First-principles data

| crystal | space group | method | V/N [Å3/atom] | experiment |
|---|---|---|---|---|
| Se₄SnSr₂ | Ama2, #40 | r2SCAN | 30.9 | - |
| CHf₃Sn | Cmcm, #63 | r2SCAN+rVV10 | 18.0 | - |
| BaYb2O4 | Pnma | r2SCAN | 15.0 | - |
| ordered Sn₀.₇₅Ge₀.₂₅ | P4̄m2, #115 | r2SCAN+rVV10 | 31.6 | - |
| Mg₃Pr₄Rh₂ | P2/m, #10 | r2SCAN | 27.0 | - |
| TiCoGa5 | P4/mmm | r2SCAN+rVV10 | 14.8 | - |
| Ag₇Al₂ | P3̄m1, #164 | r2SCAN | 16.8 | - |
| BaGeO₆Te | P312, #149 | r2SCAN | 14.7 | - |
| NaNd4Se5 | I4/m | r2SCAN | 26.5 | - |
| CdCu₂Se₂SnTe₂ | Fmm2, #42 | r2SCAN+rVV10 | 26.9 | - |
| NpO₃Rb | Pm3̄m, #221 | r2SCAN | 16.0 | - |
| AgF₄LiO₄V₂ | P2/c, #13 | HSE06+D3 | 11.3 | volume = 11.51 Å³/atom (100 K, diffraction) |
| CeNi | Cmcm | r2SCAN | 20.5 | - |
| C₄GaV₈ | P3̄m1, #164 | r2SCAN | 11.1 | - |
| ordered In₀.₈₇₅Al₀.₁₂₅Bi | F4̄3m, #216 | r2SCAN+rVV10 | 37.0 | - |
| InS₂Sc | P6₃/mmc, #194 | r2SCAN | 22.5 | - |